Simulation summary

Crystal	Symmetry	Method	Volume per atom [A^3/atom]	experimental value
Hf3Ti2NbCoSb2	Amm2	r2SCAN meta-GGA	19.0	-
HfZr3Re8	P3m1	DFT (PBEsol)	17.0	-
Ni6Ag2SnPb11	Pm	SevenNet-0 (machine-learned potential)	23.2	-
Y3Pt2Ni	P4/mmm	MACE-MPA-0 (machine-learned potential)	20.9	-
BiSeI	Pnma	r2SCAN meta-GGA	35.1	volume = 32.34 Å³/atom (293 K, diffraction)
Sc4Ag2HgAl	C2/m	DFT (PBEsol)	19.7	-
Ge2TiSiO8	Pmmm	DFT (PBEsol)	9.4	-
PdAu2Al6	Immm	r2SCAN+SOC	17.7	-
PdZn5	P-62m	DFT (PBEsol)	13.7	-
Nb4Au	C2/m	r2SCAN+rVV10	17.6	-
MgLa2FeSe3S3	R3	DFT (PBEsol)	21.1	-
Cs3Al2GaBi3H3	R3	DFT (PBEsol)	29.2	-